Compound & Space group & System & lab value & Theory & Remark & Result \\
\hline
Zr2W2S6TeSe & - & freestanding sheet & - & DFT-PBE & doubtful: it includes the strain energy of another functional's geometry & formation energy -0.9 eV per atom \\
InGaAl2O6 & Cm & - & - & DFT-PBEsol & doubtful: the cell and its end members may not have kept one structure & energy of mixing from GaAlO3 and InAlO3 in the C2/m structure 48.98 meV/atom \\
(11-20)-oriented Cu2Au surface & P-3m1 & 4.1-Å-thick slab & - & DFT-PBE & - & surface energy 1.2 J/m² \\
cubic perovskite CdCsBr3 & Pm-3m & Au replacing Cd, 25% Au-doped & - & WC & doubtful: the moment doesn't fit the electron count, so bands are partly filled on this k-mesh & net spin moment of the cell 0.785 μB; largest spin moment on one atom 0.248 μB \\
Al3In2P4As & R3m & Ge replacing In (next to 4 P), substituted fraction x = 1/8 & - & DFT-PBE & doubtful: the moment doesn't fit the electron count, so bands are partly filled on this k-mesh & calculated widest gap near the Fermi level 0.847 eV; calculated gap between filled and empty levels 0.000 eV \\
BiSbSe2Te & P2/m & - & - & PBE+D3(BJ) & - & hole mass (harmonic mean over directions) 0.126 m_e \\
Zr2NbHf2N5 & C2/m & - & - & DFT-PBE & doubtful: the cell and its end members may not have kept one structure & energy of mixing from Hf3Zr2N5 and Nb3Zr2N5 in the C2/m structure -10.74 meV/atom \\
Si2CGe & R3m & neutral Ge-on-C antisite (site 1 of 2), 32-atom cell, μi = μi(pure element) & - & DFT-PBEsol & doubtful: it includes the strain energy of another functional's geometry & formation energy 1.0 eV \\
AlNi & - & (110) surface slab, thickness of about 14 Å, with substitution of the outermost Al by Ge & - & DFT-PBEsol & - & work function 4.8 eV \\
GaIn4P5 & Cm & neutral In-on-P antisite (site 1 of 5), periodic cell with 30 atoms & - & PBE+D3(BJ) & doubtful & net spin moment of the cell 0.107 μB; largest spin moment on one atom 0.023 μB \\
BAl3P2As2 & P3m1 & neutral Al-on-As antisite (next to 1 Al and 3 B), 32-atom cell, μi = μi(pure element) & - & DFT-r2SCAN & - & formation energy 2.1 eV \\
(0 1 0)-oriented Hg3Se2Te surface & Imm2 & 6.8-Å-thick slab & - & DFT-PBE & - & surface energy 0.2 J/m² \\
defect chalcopyrite Al2ZnSe4 & - & Ge replacing Al (site 1 of 2), substituted fraction x = 1/10 & - & WC & doubtful: it includes the strain energy of another functional's geometry & substitution energy 2.4 eV \\
Sb2SeTe2 & R3m & - & Sb2SeTe2 (R-3m): volume = 30.32 Å³/atom (302 K, diffraction) & PET-OMat-S+D3(BJ) (machine-learned potential) & - & volume 30 Å³ per atom \\
PbBr2 & - & Sb substituting for Pb in a sheet, 25% Sb & - & DFT-PBE & - & ionization potential 5.2 eV \\
FeIrCe2Si2 & P-4m2 & - & - & SevenNet-l3i5 (machine-learned potential) & - & volume 19 Å³ per atom \\
ZrSSe & Imma & - & - & DFT-r2SCAN & - & lattice constant a 7.462 Å; lattice constant b 7.654 Å; lattice constant c 10.60 Å; density 4.440 g/cm³; mean distance to the nearest neighbour 2.613 Å; shortest distance between two atoms 2.570 Å \\
Sn2AuPd & - & (10-10) surface slab, thickness of about 15 Å, with substitution of the outermost Sn by Bi & - & DFT-r2SCAN & - & work function 4.3 eV \\
GeSi3 & Pmma & neutral Ge-site vacancy, periodic cell with 32 atoms & - & DFT (LDA) & - & calculated gap between filled and empty levels 0.000 eV \\
InAlGa2O6 & R3 & - & - & DFT-PBEsol & - & formation energy -2.2 eV per atom \\
Sr2Pb2ZrSnTi2O12 & I4mm & - & - & DFT-PBEsol & - & volume 13 Å³ per atom \\
AlGaInAs3 & P1 & neutral In-on-As antisite (site 3 of 6), 24-atom cell, μi = μi(pure element) & - & DFT-PBEsol & doubtful & formation energy 1.9 eV \\
PtAuIn4 & R-3m & (11-20) surface, 4.6 Å film & - & DFT-PBE & - & work function 4.1 eV \\
Cu2AlGaO4 & P-3m1 & neutral O interstitial, 32-atom cell, from the pure elements & - & SevenNet-l3i5+D3(BJ) (machine-learned potential) & - & formation energy 0.6 eV \\
kesterite-type SnZnCu2Se4 & - & - & formation enthalpy = -392 kJ/mol, or -0.5079 eV/atom (calorimetry of direct synthesis from the elements) & DFT-PBEsol & - & formation energy -0.4 eV per atom \\
SnGe2S5O & P1 & - & - & DFT-r2SCAN & - & mean distance from S to its 2 nearest neighbours 2.303 Å \\
MnRb2S2 & Ibam & Cu replacing Mn, substituted fraction x = 1/6 & - & PW91 & not the ground state & net spin moment of the cell 24 μB; largest spin moment on one atom 4.341 μB \\
PbAu2P2 & Cmcm & - & volume = 20.64 Å³/atom (diffraction) & PET-MAD-S 1.6 (machine-learned potential) & - & volume 21 Å³ per atom \\
Bi2Sb2Se3Te3 & Cm & sheet, 2 layers & - & HSE06@PBE & doubtful & ionization potential 5.5 eV \\
ThY3N4 & Pm-3m & - & - & PET-MAD-S 1.6 (machine-learned potential) & - & formation energy -1.9 eV per atom \\
wurtzite AlAs & P63mc & - & AlAs (F-43m): band gap = 2.17 eV (298 K) & HSE06@PBE & - & calculated band gap 2.4 eV \\
Hf2PS2Cl & Pm & freestanding sheet, 2-layer slab & - & rev-vdW-DF2 & doubtful & electron affinity 5.4 eV \\